At the r2SCAN meta-GGA level, ScCdAlO4 (R3m) (remark: without LO-TO splitting) shows a highest zone-center phonon frequency of 715 cm-1. At the r2SCAN meta-GGA level, plumbic oxide (PbO2) (Pnnm, no. 58) (at 4.5 GPa) (remark: without LO-TO splitting) shows a highest zone-center phonon frequency of 670 cm-1. When PbO2 (P42/mnm) at ambient pressure is measured, the highest zone-centre phonon is 653 cm⁻¹ (Raman). At the LDA (VWN) level, Ni3AgN (Pm-3m) (+3% biaxial strain in the (001) plane) shows a density of states within about 0.2 eV of the Fermi level of 1.084 states/eV per atom and a largest spin moment on one atom of 0.000 μB. According to optPBE-vdW, PbSiGe2 (C2/m, no. 12) (+1% uniaxial strain along [010]) has a theoretical band gap of 0.0 eV. According to vdW-DF2, TiPd2 (I4/mmm, no. 139) (+2% uniaxial strain along [100]) has a density of states within about 0.2 eV of the Fermi level of 0.677 states/eV per atom, a mean Fermi velocity of 3.021 10⁵ m/s and a uniaxial stress, positive in tension of -0.779 GPa. According to optPBE-vdW, CaNi3B (P4mm) has a lowest optical phonon at the zone centre (negative if imaginary) of 160.9 cm⁻¹. According to r2SCAN meta-GGA, SiGe (Fmmm, no. 69) (-1.5% biaxial strain in the (001) plane) has an energy relative to the unstrained cell of 5.194 meV/atom and a mean in-plane stress, positive in tension of -2.386 GPa. At the DFT-LDA level, MgCdI2 (P6_3/mmc, no. 194) shows a mean electron effective mass of 0.39 m_e. At the HSE06 hybrid DFT level, K2CdSiTe4 (I-42m, no. 121) (+1.2% shear strain between [110] and [001]) shows a theoretical band gap of 1.8 eV. At the DFT (PBEsol) level, rutile SnO2 (P42/mnm) shows a lowest optical phonon at the zone centre (negative if imaginary) of 102.8 cm⁻¹, a mean lattice thermal conductivity at 300 K of 38.78 W/(m K), a lattice thermal conductivity across the c axis at 300 K of 32.32 W/(m K), a lattice thermal conductivity along the c axis at 300 K of 51.69 W/(m K) and a mean lattice thermal conductivity at 300 K with a single isotope of each element of 40.92 W/(m K). As measured, SnO2 (P42/mnm) has a thermal conductivity of 30.3 W/(m K) (ceramic, 311 K, 98% SnO2, bulk density 6.62 g/cm3), a thermal conductivity of 55 W/(m K) (rutile, in the basal plane) and a thermal conductivity of 98 W/(m K) (along c, 300 K). According to PET-OMAD-S (machine-learned potential), BaSr2Tl3S3Cl3 (Cm, no. 8) (-2% biaxial strain in the (001) plane) has a volume of 30 Å³/atom. At the rVV10 level, 1T-tantalum disulphide (P-3m1, no. 164) shows a lattice constant a of 3.410 Å, a lattice constant c of 5.941 Å, a density of 6.801 g/cm³ and a mean distance to the nearest neighbour of 2.501 Å. Experimentally, it has a = 3.35, c = 5.86 Å (α, CdI2 type) and a density of 7.1 g/cm³ (1s, pycnometry). At the PET-MAD-S 1.6 (machine-learned potential) level, NaLiNb2O4 (P-3m1, no. 164) (1 + 1 superlattice) shows an elastic Debye temperature of 615.2 K. According to rVV10, Ba2Ca2IBr7 (Cm, no. 8) (on the lattice of Sr2Ca2IBr7) has a theoretical band gap of 3.4 eV. At the DFT (PBEsol) level, GeSiO4 (Cmmm, no. 65) shows a formation energy of -2.3 eV/atom. At the HSE06 hybrid DFT level, Mg2Zr3Cu (P4/mmm, no. 123) (remark: doubtful: it includes the strain energy of another functional's geometry) shows a formation energy of 0.1 eV/atom. At the HISS level, Sr2CuGa (R3m, no. 160) shows a volume of 35 Å³/atom. At the HSEsol level, Ga4Al3As3Sb4 (R3m) (remark: doubtful: the gap is so narrow that the bands may be inverted) shows a hole mass (harmonic mean over directions) of 0.143 m_e. According to mBEEF, Ga4AlBN6 (R3) (at 6 GPa) (remark: doubtful: the pseudopotential, basis or grid may have caused an error) has a theoretical band gap of 3.3 eV. According to r2SCAN meta-GGA, orthorhombic BeSiN2 (Pna21) (+1.6% biaxial strain in the (001) plane) has a static dielectric constant of 9. At the vdW-DF3-opt1 level, K2LaAgI6 (P-3m1) shows a volume of 42 Å³/atom. At the r2SCAN meta-GGA level, AlInGaBSbAs3 (Pm, no. 6) shows a density of 5.134 g/cm³, a mean distance to the nearest neighbour of 2.331 Å, a lattice constant a of 5.801 Å, a lattice constant b of 3.989 Å, a lattice constant c of 7.953 Å and a β of the conventional cell of 90.21 °. At the HSE06 hybrid DFT level, W5Pt (Cmmm, no. 65) shows a formation energy of 0.1 eV/atom. At the DFT (PBEsol) level, Ni4ZnSb (C2/m, no. 12) shows a bulk modulus of 181 GPa.